Simulation summary

Formula & Space group & Theory & Computed VBM–CBM gap [eV] & observed \\
\hline
chalcopyrite magnesium germanium diphosphide & - & hybrid DFT (HSE06) & 2.08 & MgGeP2 (sphalerite, F-43m): band gap = 2.0 eV \\
hexagonal Os$_{3}$LuB$_{2}$ & P6/mmm & DFT (PBE) & 0.00 & band gap = 0 eV (a metal, no gap) \\
triclinic Pd$_{3}$Se$_{5}$Cl & P-1 & hybrid DFT (HSE06) & 1.28 & - \\
orthorhombic scandium oxyiodide (ScOI) & Pmmn & hybrid DFT (HSE06) & 3.14 & - \\